Simulation summary

| compound | space group | theory | result | experiment |
|---|---|---|---|---|
| BGO (Bi₄Ge₃O₁₂) | - | r2SCAN shifted to the HSE06 gap | RI (long-wavelength limit) 2.01; clamped-ion dielectric permittivity ε(∞) 4.05; RI at 589 nm 2.06; Abbe number (ν_d) 28; direct-transition absorption onset at α = 1 × 10⁴ cm⁻¹ 4.99 eV; theoretical onset energy in excess of the band gap E_g 0.03 eV | refractive index 2.15 (quoted scintillator value), electronic permittivity 4.335 (cubic eulytite, single crystal, 300 K, IR reflectivity) |
| CaIr₄La₅ | C2/m | r2SCAN | imaginary part of the interband dielectric function at 3 eV 15; imaginary part of the interband dielectric function at 5 eV 9.4 | - |
| CuK₂N₆O₁₂Sr | Fmmm | r2SCAN | stiffness matrix element C11 76.7 GPa; stiffness matrix element C12 22.3 GPa; stiffness matrix element C13 14.5 GPa; stiffness matrix element C22 74.5 GPa; stiffness matrix element C23 14.1 GPa; stiffness matrix element C33 62.9 GPa | - |
| Hf(SeO4)2 | P-3m1 | r2SCAN+rVV10 | average Bader volume of Hf 9.9 Å³; average Bader volume of Se 7.7 Å³; average Bader volume of O 16.4 Å³ | - |
| AuHf₄Ir | P4/mmm | r2SCAN | atomic volume 19.5 A^3/atom | - |
| Na₃Te₆Th₂Tl | C2/m | r2SCAN+rVV10 | 5s orbital population per Te atom (occupied states) 1.7; occupied Te 5s band center relative to the valence band maximum -10.64 eV; 5p orbital population per Te atom (occupied states) 4.6; occupied Te 5p band center relative to the valence band maximum -2.19 eV | - |
| CoMoTiV | F-43m | r2SCAN | atomic volume 13.6 A^3/atom | - |
| Cs2RbTlO3 | C2/m | r2SCAN+rVV10 | average Bader volume of Cs 33.8 Å³; average Bader volume of Rb 26.2 Å³; average Bader volume of Tl 20.5 Å³; average Bader volume of O 18.4 Å³ | - |